Simulation summary

Compound; Space group; System; Functional; Remark; Calculated energy band gap [eV]; expt.
SnTi2O6; C2; ε_biax = +0.5% in the (001) plane; B3LYP+D3(BJ)-ATM; -; 5.57; -
W5MoN6; P3m1; strained +3.38% in shear between [0001] and [1-100]; DFT (PBE); -; 0.00; -
InGaSe2; -; sheet, +2% uniaxial strain along a shortest lattice vector, other dimensions held; DFT (PBEsol); -; 1.44; -
CdZnSe2; P63mc; +3% biaxial strain in the (0001) plane; HSE06@PBE; -; 1.59; unstrained CdZnSe2 (alloy, F-43m): band gap = 2.1 eV (experimental value quoted from Adachi's 2009 compilation)
Ge3N4 (germanium(IV) nitride); P31c; -; DFT (PBE); -; 2.36; -
Sn2OF2; C2/m; +1% biaxial strain in the (001) plane, other dimensions held; HSE06@PBE; doubtful: the k-points may have missed a band edge, or a crossing of bands; 3.34; -
HfZrCl8; P2; under 8 GPa pressure; HSE06 hybrid DFT; -; 4.13; -
CuBr (cuprous bromide); P63mc; in the unit cell of CuCl; r²SCAN0; -; 3.37; unstrained CuBr (F-43m): band gap = 3.0 eV (approximate)